{"formula": "trigonal TlCrVI₆", "sg": "P312", "xc": "TASK", "hole conductivity effective mass (directional harmonic mean) [m_e]": 2.090, "highest spin moment of any atom [Bohr magnetons]": 3.631}
{"formula": "(100)-oriented tetragonal Sn₂Si₃C₂Ge₃ surface", "sg": "I4̄m2", "case": "5.6 Å thin film", "xc": "PBEsol", "remark": "doubtful: the cells may differ in a second way, such as a distortion that only some of them made, so their differences needn't come from the stated change", "surface formation energy [J m⁻²]": 1.09}
{"formula": "monoclinic BaCaAg₂Zn₂", "sg": "C2/m", "xc": "HSE06", "average DOS within approximately ±0.4 eV of the Fermi level [states/eV per atom]": 0.544}
{"formula": "monoclinic In₃Se₄", "sg": "C2/m", "xc": "r²SCAN+SOC", "average DOS within approximately ±0.2 eV of the Fermi level [states/eV per atom]": 0.175}
{"formula": "tetragonal VWIr₂", "sg": "P4/mmm", "case": "neutral W monovacancy (v_W), periodic cell with 32 atoms", "xc": "PBEsol", "average DOS within approximately ±0.4 eV of the Fermi level [states/eV per atom]": 0.872}
{"formula": "orthorhombic CsIO₃", "sg": "Pmn2₁", "experiment": "CsIO3 (R3m): band gap = 4.2 eV (powder)", "xc": "B1WC", "calculated max. energy gap near EF [eV]": 4.429, "calculated energy of the lowest unoccupied state relative to the highest occupied state [eV]": 4.429}
{"formula": "(110)-oriented tetragonal LaY₂Cu surface", "sg": "P4/mmm", "case": "9.9 Å thin film", "xc": "HSE06", "remark": "doubtful: it includes the strain energy of another functional's geometry", "surface formation energy [J m⁻²]": 0.84}
{"formula": "D022 titanium trialuminide", "case": "bismuth atom occupying an aluminum lattice site (site 2 of 2), substituted fraction x = 1/27", "xc": "vdW-DF3-opt1", "average DOS within approximately ±0.4 eV of the Fermi level [states/eV per atom]": 0.406}
{"formula": "monoclinic NaLiMn₃Te₄", "sg": "Cm", "xc": "PBEsol", "magnetic moment per atom [μB/atom]": 1.61}
{"formula": "Hf2NbSb", "sg": "P4/mmm", "case": "Ta substituting for Nb, 1 in 8", "xc": "r²SCAN+SOC", "average DOS within approximately ±0.4 eV of the Fermi level [states/eV per atom]": 0.624}
{"formula": "trigonal Hf₂Zr₂NbS₁₀", "sg": "P3̄m1", "xc": "r²SCAN+D3(BJ)", "average DOS within approximately ±0.4 eV of the Fermi level [states/eV per atom]": 0.190}
{"formula": "Rb2AgRhCl6", "case": "(10-10) film, about 12 Å thick (on the ordered crystal's own axes), with K for the outermost Rb", "xc": "HSE06", "calculated E_gap [eV]": 2.95}